Calculated properties

r2SCAN+rVV10 gives monoclinic Rb<sub>2</sub>Y<sub>2</sub>HfS<sub>6</sub> (space group C2/m) an atomic volume of 27.8 Å3/atom. r2SCAN predicts that delta-Er2S3 (space group P21/m) has an atomic volume of 23.1 Å3/atom. In the lab, it shows a volume of 22.95 Å³/atom (diffraction). r2SCAN gives Mg4AgZn (space group I422) an atomic volume of 19.9 Å3/atom. r2SCAN+rVV10 gives orthorhombic Y<sub>3</sub>SbP (space group Pnma) an atomic volume of 25.8 Å3/atom.